With vdW-DF2, we obtain for Nb3Hg (Pm-3n) a volume of 19.8 Å³ per atom. Calculations on Al4PAs2Sb (P-42m) (-1.2% uniaxial strain along [110]) with PET-OMat-S (machine-learned potential) yield a volume of 24.2 Å³ per atom. In experiments on unstrained Sb2Se3 (Pnma), the volume is 26.92 Å³/atom (diffraction). Calculations on antimonselite (antimony triselenide) ((100) plane strained biaxially by -2%) with rVV10 yield a volume of 28.4 Å³ per atom. With vdW-DF3-opt1, we obtain for Sr2Ir2GaGe (#99) a volume of 22.5 Å³ per atom. With r²SCAN+D3(BJ), we obtain for Rb3AgO2 (Ibam) (remark: doubtful) a hole mass (harmonic mean over directions) of 4.072 m_e. With r²SCAN, we obtain for RbScO2 (#194) (P = 4.5 GPa) (remark: without LO-TO splitting) a highest zone-center phonon frequency of 621 cm⁻¹. With PBEsol, we obtain for MnRu2As (Fm-3m) (remark: without LO-TO splitting) a highest zone-center phonon frequency of 254 cm⁻¹. With PBEsol, we obtain for Sr2PdZn (#160) (remark: doubtful) a mean Fermi velocity of 4.898 10⁵ m/s. Calculations on AlB2-type tungsten diboride with HSE06 (remark: doubtful: the cells may differ in a second way, such as a distortion that only some of them made, so their differences needn't come from the stated change) yield a highest zone-centre vibration of the computed cell of 886.4 cm⁻¹. Calculations on Ti4Fe (#87) with EAM (force field) yield a lowest optical phonon at the zone centre (negative if imaginary) of 140.1 cm⁻¹. With PBEsol, we obtain for NbMn4Al (#216) a lowest optical phonon at the zone centre (negative if imaginary) of 164.5 cm⁻¹. Calculations on TaTiCN (Pmn21) with mBEEF yield a density of states within about 0.2 eV of the Fermi level of 0.258 states/eV per atom.